{"compound": "trirutile-type MgTa2O6", "method": "r2SCAN", "calculated band gap [eV]": 3.26, "experimental value": "band gap 4.28 eV (absorption edge in optical transmission)"}
{"compound": "InS (indium sulfide)", "system": "two-dimensional crystal, uniaxial strain of +4.5% parallel to the shortest primitive vector", "method": "HSE06@PBE", "calculated band gap [eV]": 2.41}
{"compound": "rhombohedral ordered GaAs0.6Sb0.4", "space_group": "R3m", "method": "B3LYP+D3(BJ)-ATM", "calculated band gap [eV]": 0.00, "experimental value": "GaAs0.6Sb0.4 (alloy, F-43m): band gap 0.95 eV (298 K, E0 transition; flash-evaporated films and bulk samples, optical measurement)"}
{"compound": "tetragonal Ru2CoPd intermetallic", "space_group": "P4/mmm", "system": "lattice fixed to that of Fe2CoPd", "method": "PBE", "calculated band gap [eV]": 0.00}
{"compound": "Na4Cr4PAs3", "space_group": "Pmm2", "system": "+1.6% uniaxial strain along [001]", "method": "PBEsol", "calculated band gap [eV]": 0.00}
{"compound": "trigonal NiPtCo intermetallic", "space_group": "P3m1", "method": "PBEsol", "remark": "not the ground state; doubtful", "calculated band gap [eV]": 0.00}
{"compound": "orthorhombic In4GaP2As3", "space_group": "Imm2", "system": "under biaxial strain of +2% in the (100) plane", "method": "PBE", "calculated band gap [eV]": 0.00}
{"compound": "CsCl-type CoFe", "system": "under biaxial strain of -3% in the (001) plane, other dimensions fixed", "method": "PBEsol", "calculated band gap [eV]": 0.00, "experimental value": "unstrained CoFe (phase not stated): band gap 0 eV (metallic, no gap)"}
{"compound": "rhombohedral CaB2SnO6", "space_group": "R-3", "method": "optB88-vdW", "calculated band gap [eV]": 3.58}
{"compound": "rhombohedral CsLaS2 (cesium lanthanum sulfide)", "space_group": "R-3m", "system": "shear strain of +4.5% between the [0001] and [1-100] directions", "method": "HSE06@PBE", "calculated band gap [eV]": 3.40}
{"compound": "trigonal HfO2 (hafnium oxide)", "space_group": "P-3m1", "method": "HSE06", "calculated band gap [eV]": 6.10, "experimental value": "HfO2 (phase not stated): band gap 5.5 eV (approximate)"}
{"compound": "tetragonal EuSrVO4 (europium strontium vanadium oxide)", "space_group": "I4mm", "method": "PBEsol", "calculated band gap [eV]": 0.00}
{"compound": "trigonal LaYO3 (lanthanum yttrium oxide)", "space_group": "P3m1", "system": "under biaxial strain of +3% in the (0001) plane, other dimensions fixed", "method": "PBE0@PBE", "calculated band gap [eV]": 6.48}
{"compound": "trigonal BaSr2Hf3O9 (barium strontium hafnium oxide)", "space_group": "P-3m1", "method": "HSE06", "calculated band gap [eV]": 5.24}
{"compound": "tetragonal MgGaAlSe4 (magnesium gallium aluminum selenide)", "space_group": "I-4", "method": "HSE06", "calculated band gap [eV]": 3.34}
{"compound": "hexagonal ordered Mg0.75Cd0.25S", "space_group": "P-6m2", "method": "PBE", "calculated band gap [eV]": 1.82}
{"compound": "trigonal Se", "space_group": "P3121", "method": "PBE0+D4+SOC", "calculated band gap [eV]": 1.48, "experimental value": "band gap 1.84 eV (gray, helical chains)"}
{"compound": "hexagonal Mg2WB6 (magnesium tungsten boride)", "space_group": "P6/mmm", "system": "under biaxial strain of -1% in the (0001) plane", "method": "PBEsol", "calculated band gap [eV]": 0.00}
{"compound": "CuAu-ordered AlGaN2", "space_group": "P-4m2", "method": "PBE", "calculated band gap [eV]": 2.65}
{"compound": "In2Ga5AlN8", "space_group": "Cm", "method": "PBE", "calculated band gap [eV]": 1.03}
{"compound": "NiZnGa4", "space_group": "C2/m", "system": "-2.25% biaxial strain in the (001) plane", "method": "PBE", "calculated band gap [eV]": 0.00}
{"compound": "tetragonal Li2CaSiO4", "space_group": "I-42m", "system": "at 10 gigapascals", "method": "GW (G₀W₀@PBE)", "calculated band gap [eV]": 8.59}
{"compound": "MgCdHg3S5", "space_group": "Imm2", "method": "LDA", "calculated band gap [eV]": 0.47}
{"compound": "FeSi-type OsSi", "space_group": "P213", "method": "GW (G₀W₀@PBE)", "calculated band gap [eV]": 0.87, "experimental value": "band gap 0.34 eV (direct)"}